{"formula": "BiSBr", "sg": "P21/m", "lab value": "BiSBr (Pnma): smallest direct gap 2.25 eV (nanostructure, optical absorption)", "xc": "rVV10", "theoretical smallest direct gap [eV]": 1.503}
{"formula": "Cs2ThI6", "sg": "Fm-3m", "case": "(111) surface, 20.6 Å film", "xc": "HSE03", "theoretical smallest direct gap [eV]": 3.872}
{"formula": "CuHgSI", "sg": "Pna21", "xc": "r2SCAN+SOC", "theoretical smallest direct gap [eV]": 0.855}
{"formula": "InAlAsSb", "sg": "P3m1", "case": "(11-20) surface, 10.8 Å film", "xc": "HLE16", "theoretical smallest direct gap [eV]": 1.255}
{"formula": "bulk Janus 2H-MoSSe", "case": "two-dimensional crystal, number of layers: 3", "xc": "HSE06@PBE", "theoretical smallest direct gap [eV]": 0.799}
{"formula": "K2BaCd2Te4", "sg": "C2/m", "xc": "HISS", "theoretical smallest direct gap [eV]": 2.412}
{"formula": "HgZn2SSe2", "sg": "I-4m2", "case": "(100) surface, 6.0 Å film", "xc": "HSE06", "theoretical smallest direct gap [eV]": 2.065}
{"formula": "YScCTe", "sg": "P63mc", "case": "(11-20) surface, 3.7 Å film", "xc": "r²SCAN", "theoretical smallest direct gap [eV]": 1.826}
{"formula": "Si2CGe(1 0 0)", "sg": "Fmm2", "case": "3.5 Å thick film", "xc": "r²SCAN", "theoretical smallest direct gap [eV]": 0.265}
{"formula": "Ga2AlSb3", "sg": "P63mc", "xc": "HISS+SOC", "theoretical smallest direct gap [eV]": 0.926}
{"formula": "WO2Cl2", "sg": "Cc", "lab value": "band gap 2.8 eV (UV-vis diffuse reflectance)", "xc": "GW (G0W0 from r2SCAN)", "theoretical smallest direct gap [eV]": 4.234}
{"formula": "UBi2O6(11-20)", "sg": "P-3m1", "case": "5.8 Å thick film", "xc": "HSE06", "theoretical smallest direct gap [eV]": 3.224}
{"formula": "NaBaHgBi", "sg": "F-43m", "case": "(110) surface, 14.1 Å film", "xc": "HSE06", "theoretical smallest direct gap [eV]": 0.843}
{"formula": "tetragonal CsAgCl2", "xc": "WC", "theoretical smallest direct gap [eV]": 2.357}
{"formula": "HfZr2SiC4", "sg": "P3m1", "xc": "HSE06", "theoretical smallest direct gap [eV]": 1.717}
{"formula": "AuTlBr4", "sg": "C2/m", "case": "sheet, 2 layers", "xc": "LDA", "theoretical smallest direct gap [eV]": 0.876}
{"formula": "alpha-ThCl4(1 0 0)", "case": "6.4 Å thick film", "xc": "HISS", "remark": "doubtful: the cells may differ in a second way, such as a distortion that only some of them made, so their differences needn't come from the stated change", "theoretical smallest direct gap [eV]": 6.649}
{"formula": "Fr2PdBr6", "sg": "Fm-3m", "case": "(111) surface, 18.6 Å film", "xc": "HSE06", "theoretical smallest direct gap [eV]": 2.010}
{"formula": "GaAl2N3", "sg": "I-4m2", "case": "(100) surface, 7.8 Å film", "lab value": "GaAl2N3 (alloy, P63mc): band gap 4.87 eV (film, optical transmittance and reflectance)", "xc": "r2SCAN+D3(BJ)", "theoretical smallest direct gap [eV]": 2.739}
{"formula": "CdHg4S2Se3", "sg": "Imm2", "xc": "HSE06", "theoretical smallest direct gap [eV]": 0.308, "direction-averaged hole mass mh (harmonic mean) [mₑ]": 0.087}
{"formula": "TlGaO2", "sg": "Ima2", "case": "(010) surface, 12.0 Å film", "xc": "HSE06", "theoretical smallest direct gap [eV]": 3.112}
{"formula": "In2Al2P3As", "sg": "P3m1", "xc": "HSE06", "theoretical smallest direct gap [eV]": 2.166}
{"formula": "InAlO3", "sg": "R3c", "case": "(11-20) surface, 7.7 Å film", "xc": "r²SCAN", "theoretical smallest direct gap [eV]": 2.373}
{"formula": "Sr2TeH2", "sg": "I4/mmm", "case": "(100) surface, 8.2 Å film", "xc": "N12-SX", "theoretical smallest direct gap [eV]": 1.255}